Simulation summary

| Crystal | Space group | Theory | Result | observed |
|---|---|---|---|---|
| chopinite Mg3(PO4)2 | - | r²SCAN | electronic permittivity 2.54; ionic permittivity 3.39; refractive index 1.59; birefringence 0.035; reflectance below the gap 0.052; electronic polarisability 11.5 Å³ per formula unit | refractive index = 1.54 (farringtonite, at 589 nm, least principal value) |
| BeTe | F-43m | r²SCAN | electronic permittivity 6.88; ionic permittivity 1.30; refractive index 2.62; birefringence 0.000; reflectance below the gap 0.201; electronic polarisability 7.16 Å³ per formula unit | electronic permittivity = 6.9, refractive index = 2.65 (at 589 nm) |
| Ca4Ti4GeSi3O20 | P1, no. 1 | r²SCAN | electronic permittivity 4.15; ionic permittivity 59.7; refractive index 2.04; birefringence 0.204; reflectance below the gap 0.117; electronic polarisability 45.6 Å³ per formula unit | - |
| WMoSe4 | P-6m2, no. 187 | r2SCAN and r2SCAN+rVV10 | electronic permittivity 12.3; ionic permittivity 0.22; refractive index 3.51; birefringence 1.338; reflectance below the gap 0.309; electronic polarisability 23.4 Å³ per formula unit | - |
| LaAu2(SO4)4 | C2/m | r2SCAN and HSE06 | electronic permittivity 2.97; ionic permittivity 4.24; refractive index 1.72; birefringence 0.303; reflectance below the gap 0.070; electronic polarisability 32.3 Å³ per formula unit | - |
| TbN | Fm-3m | r²SCAN | electronic permittivity 11.9; ionic permittivity 167; refractive index 3.45; birefringence 0.000; reflectance below the gap 0.303; electronic polarisability 5.60 Å³ per formula unit | - |
| Zn4P6N12Te | I-43m, no. 217 | HSE | electronic permittivity 4.27; refractive index 2.07; birefringence 0.000; reflectance below the gap 0.121; electronic polarisability 35.6 Å³ per formula unit | - |
| BaPr2ZnO5 | I4/mcm, no. 140 | r²SCAN | electronic permittivity 4.46; ionic permittivity 20.3; refractive index 2.11; birefringence 0.026; reflectance below the gap 0.128; electronic polarisability 17.3 Å³ per formula unit | - |